{"compound": "trigonal Al1 Ba1 Ge1 H1", "space_group": "#156", "method": "MS2", "cell volume per atom [A^3/atom]": 21.3, "lab value": "volume = 21.32 Å³/atom (300 K, diffraction)"}